Simulation summary

We ran r2SCAN, of the electrons alone, at long wavelengths on sodium yttrium tetrafluoride (NaYF₄) (P3) and found that its birefringence is 0.023 and its refractive index is 1.516. We ran r2SCAN+rVV10 on NaCdSb₃ (Cmc2₁) and found that its D_calc is 5.40 g/cm^3, its cohesive energy per atom is 2.32 eV atom⁻¹ and its density of states at the Fermi energy is 0.033 per eV per atom. When SrMgSn₂O₆ (P-31m) is calculated with HSE06, the computed direct band gap is 5.11 eV and the D_calc is 5.03 g/cm^3. We ran r²SCAN on MgHg₂Cd₃Zn₂ (Amm2) (wavelength: 450, thickness: 10) and found that its b* is -2, its metric chroma (C*) is 2, its integrated solar absorptance A_sol of an optically flat surface is 14 %, its daylight transmittance at a film thickness of 10 nm is 16 %, its spectral bandwidth of optical hyperbolicity is 0.00 eV and its reflectance contrast between polarisations at 450 nm is 2 points. When Mg₂PCl (R-3m) is calculated with r²SCAN, the net spin moment is 0.00 μB per atom. We ran r²SCAN on Ca₃Y(BO₃)₃ (Amm2) and found that its D_calc is 3.29 g/cm^3, its energy relative to competing phases is 44 meV atom⁻¹ and its cohesive energy per atom is 6.58 eV atom⁻¹. When rubidium cyanamide (Rb₂CN₂) (C2/m) is calculated with HSE06, the computed band gap is 4.30 eV. We ran r²SCAN on Ca₃RhN₃ (P6₃/m) and found that its average volume per atom is 16.2 Å³ per atom. When KBi(CO₃)₂ (C2/c) is calculated with HSE06, the static k value is 14.3. When monoclinic sodium metathioantimonite (temperature: 300, bands: hse06, carriers: holes, doping: 19) is calculated with strained cells' stresses (r2SCAN), the longitudinal elastic modulus (AMSET input) is 48 GPa. When CsTi₂(PO₃F)₂(PO₄)F₂ (P2/c) is calculated with r²SCAN, the D_calc is 2.92 g/cm^3, the energy relative to competing phases is -2 meV atom⁻¹ and the cohesive energy per atom is 5.52 eV atom⁻¹. When trilithium hexafluorogallate (Li₃GaF₆) (R3) is calculated with PBEsol, the net spin moment is 0.00 μB per atom. Experimentally, NaAl5Ti2O12 (Pbam) has a volume of 10.28 Å³/atom (diffraction). When NaAl₅Ti₂O₁₂ (Pbam) is calculated with r²SCAN, the average volume per atom is 10.2 Å³ per atom. We ran r2SCAN+rVV10 on Cs₂PdSn₆ (P-62m) and found that its spin polarization of the current (negative for minority spin) is 0.0 %, its r.m.s. velocity on the Fermi surface is 3.92 10⁵ m/s, its lowest plasma frequency ωp along any direction is 1.00 eV, its product of bulk resistivity and electron mean free path is 30.2 10⁻¹⁶ Ω m², its ρλ along the best axis is 12.8 10⁻¹⁶ Ω m² and its resistivity scaling figure of merit ρ0 × λ (worst axis) is 94.9 10⁻¹⁶ Ω m². We ran r2SCAN+rVV10 on Hf₃InC₂ (P6₃/mmc) and found that its spin polarization of the current (negative for minority spin) is 0.0 %, its r.m.s. velocity on the Fermi surface is 5.92 10⁵ m/s, its lowest plasma frequency ωp along any direction is 1.49 eV, its product of bulk resistivity and electron mean free path is 23.2 10⁻¹⁶ Ω m², its ρλ along the best axis is 16.6 10⁻¹⁶ Ω m² and its resistivity scaling figure of merit ρ0 × λ (worst axis) is 109.7 10⁻¹⁶ Ω m². We ran PBEsol on LiCuP (I4/mmm) and found that its D_calc is 3.32 g/cm^3 and its density of states at the Fermi energy is 0.38 per eV per atom. We ran r²SCAN on A15 V₃Ir and found that its D_calc is 10.65 g/cm^3, its energy relative to competing phases is -146 meV atom⁻¹, its cohesive energy per atom is 5.85 eV atom⁻¹ and its density of states at the Fermi energy is 0.45 per eV per atom. We ran r2SCAN+rVV10 on YSb₂O₄I (P4/mmm) and found that its net spin moment is 0.00 μB per atom. When Ga₆S₇ (P-3m1) is calculated with DD-RSH-CAM with spin-orbit coupling, the computed DD-RSH-CAM minimum direct gap minus fundamental gap is 0.00 eV. We ran r2SCAN+rVV10 on TiPtZn2 (Fm-3m) and found that its average volume per atom is 14.1 Å³ per atom. We ran r²SCAN on scandium oxide bromide (ScOBr) (Pmmn) and found that its electron band mass is 1.78 m_0. When CsCd4SnSb2 (P4/mmm) is calculated with PBEsol, the net spin moment is 0.00 μB per atom. When LiAlBr4 (Cmcm) is calculated with HSE06, the computed band gap is 5.10 eV. We ran r2SCAN+rVV10 on MnSbS2Br (C2/m) and found that its largest principal effective mass of holes is 4.55 m_0, its energy separation between the highest and second-highest valence bands at the VBM k-point is 0.22 eV, its smallest splitting between the lowest and next conduction bands near the conduction band minimum is 0.31 eV and its minimum energy spacing between the highest and second-highest valence bands near the band edge is 0.15 eV. As measured, Ba2CdSe3 (Pnma) has a volume of 30.79 Å³/atom (diffraction). When Ba2CdSe3 (Pnma) is calculated with r2SCAN+rVV10, the average volume per atom is 31.0 Å³ per atom. We ran r²SCAN on AuCu3-type LuPd₃ and found that its resistivity ρ at 300 K is 8.7 μΩ cm. When Sr₂YbPt₂ (P-3m1) is calculated with r²SCAN, the average volume per atom is 27.6 Å³ per atom. When Na₆MgO₄ (P6₃mc) is calculated with G₀W₀@r2SCAN, the computed spin-orbit-corrected G0W0 minimum direct gap is 5.07 eV and the computed direct QP gap minus fundamental QP gap (G_0W_0, SOC included) is 0.04 eV. We ran r²SCAN on BeB (P213) and found that its formation energy per atom is 0.76 eV atom⁻¹. We ran r2SCAN, averaged at 300 K on GaAl₄Sb₅O₂₀ (I4₁md) and found that its direction-averaged hole mass is 1.52 m_0. We ran r²SCAN on Sc₆CrO₁₂ (R-3) and found that its D_calc is 4.11 g/cm^3, its energy relative to competing phases is 62 meV atom⁻¹ and its cohesive energy per atom is 6.58 eV atom⁻¹. We ran r²SCAN on La2Pd2AsP (P-6m2) and found that its formation energy per atom is -1.41 eV atom⁻¹.